DFT results

* alpha-YSF (P4/nmm): B3PW91 atomic volume 16.2 A^3/atom [lab value: YSF (P63/mmc): volume 19.88 Å³/atom (diffraction)]
* Ta5W3 (P4/mmm): EAM (force field) atomic volume 17.1 A^3/atom
* Sc3Hf2TaIr6 (Cmmm): HSE06 atomic volume 16.8 A^3/atom
* LuCoC2 (P4/nmm): r2SCAN atomic volume 10.7 A^3/atom